Computed values

## Al2SSe2 (#44)
DFT-HSE06 results
calculated energy band gap: 3.32 eV

## MoPt2Cu (P4/mmm), (110) surface, 3.9 Å film
DFT-PBEsol results
calculated energy band gap: 0.00 eV

## α-VSr2O4 (100) surface, 5.7 Å film
DFT-HSE06 results
calculated energy band gap: 0.00 eV
expt.: VSr2O4 (I4/mmm): band gap 0.2 eV (film, optical conductivity)

## SnMg4Te5 (#44)
PBEsol0 results
calculated energy band gap: 2.35 eV

## AuNa3O2 (100) surface (#136), 9.7 Å film
DFT-PBEsol results
calculated energy band gap: 1.49 eV

## Cd5STe4 (I-4m2), (100) surface, 9.0 Å film
HSE12s results
calculated energy band gap: 2.05 eV

## ordered Sc0.8Ga0.2N (001) surface (#71), 7.8 Å film
optPBE-vdW results
calculated energy band gap: 0.36 eV

## Ni2CoTe2 (010) surface (#72), 10.4 Å film
r2SCAN+rVV10 results
calculated energy band gap: 0.00 eV